Computed values

In2GeS (I-42d), (110) surface, 8.5 Å film | WC | computed VBM–CBM gap: 0.88 eV
TaS2H (R3m), sheet, 4 layers | HSE12 | computed VBM–CBM gap: 3.12 eV
Pd5SnSe2 (I4/mmm, #139), 2D form, 1 layer | BEEF-vdW | computed VBM–CBM gap: 0.00 eV
InAl3N2P2 (P3m1), (11-20) surface, 7.0 Å film | hybrid DFT (HSE06) | computed VBM–CBM gap: 1.66 eV
Sr2LaAg6 (10-10) (P6/mmm, #191), 14.2 Å film | HISS | computed VBM–CBM gap: 0.00 eV
Ti3GaC (C2/m, #12) | DFT (LDA) | computed VBM–CBM gap: 0.00 eV
MgAu5Al2 (Cmmm) | DFT-PBEsol (remark: doubtful: it relaxed to a cell whose proportions differ from the given one's by over 8%) | computed VBM–CBM gap: 0.00 eV
PtS2 (P6_3mc, #186), 2D form, 2 layers | sX-LDA | computed VBM–CBM gap: 1.41 eV [expt.: PtS2 (P-3m1): optical gap = 1.6 eV (nanostructure, 1 layer)]